Simulation summary

## NiO [No. 166]
PBEsol results
cell volume per atom: 8.7 A^3/atom
measured: NiO (Fm-3m): volume 9.08 Å³/atom (diffraction)

## Rh2O3(II)-type In2O3
PBEsol results
cell volume per atom: 12.4 A^3/atom
measured: In2O3 (R-3c): volume 12.61 Å³/atom (diffraction)

## NbMo2CN2 [P3m1]
PBE results
cell volume per atom: 10.5 A^3/atom

## Cd3HgTe4 [No. 6], -3% uniaxial strain along [010]
optB88-vdW results
cell volume per atom: 36.7 A^3/atom

## rhombohedral KNbO3 [No. 160]
SevenNet-0 (machine-learned potential) results
cell volume per atom: 13.7 A^3/atom
measured: KNbO3 (P4mm): volume 12.98 Å³/atom (diffraction)

## L12 LaPb3 [No. 221]
PET-OMAD-S (machine-learned potential) results
cell volume per atom: 29.5 A^3/atom
measured: volume 29.52 Å³/atom (diffraction)

## CaH2O2 [No. 164], +1.5% biaxial strain in the (0001) plane
PBE+D3(BJ) results
cell volume per atom: 10.8 A^3/atom
measured: unstrained CaH2O2 (P-3m1): volume 10.84 Å³/atom (83 K, diffraction)

## Ni4GeSi3 [No. 6], +1.5% uniaxial strain along [100]
PBE results
cell volume per atom: 12.7 A^3/atom